With HSE06 hybrid DFT, we obtain for Li₂BeCl₄ (space group Pnma, no. 62) a theoretical minimum vertical gap between the valence and conduction bands of 7.82 eV. With HSE06 hybrid DFT, we obtain for Li₂BaSe₂ (space group P-3m1, no. 164) a theoretical minimum vertical gap between the valence and conduction bands of 3.81 eV and a theoretical band gap including spin-orbit coupling of 3.26 eV. With r2SCAN+rVV10, we obtain for Rb₃AuPb₄ (space group Pmmn, no. 59) a theoretical minimum vertical gap between the valence and conduction bands of 0.64 eV. With r2SCAN0, we obtain for BaSr₂(PO₄)₂ (space group R-3m, no. 166) a theoretical minimum vertical gap between the valence and conduction bands of 8.79 eV, a density ρ of 4.87 g/cc and a formation energy ΔEcp relative to the most competing phases of 13 meV atom⁻¹. Calculations on Zn₅Se₄S (space group I-4, no. 82) with HSE06 hybrid DFT yield a theoretical minimum vertical gap between the valence and conduction bands of 2.58 eV and a theoretical band gap including spin-orbit coupling of 2.46 eV. Measurements on ZnS0.2Se0.8 (P63mc) find a band gap of 2.84 eV (nanostructure, UV-vis absorption edge). With HSE06 hybrid DFT, we obtain for Ba₂Ca₂Sb₂O (space group I4/mmm, no. 139) a theoretical minimum vertical gap between the valence and conduction bands of 0.95 eV.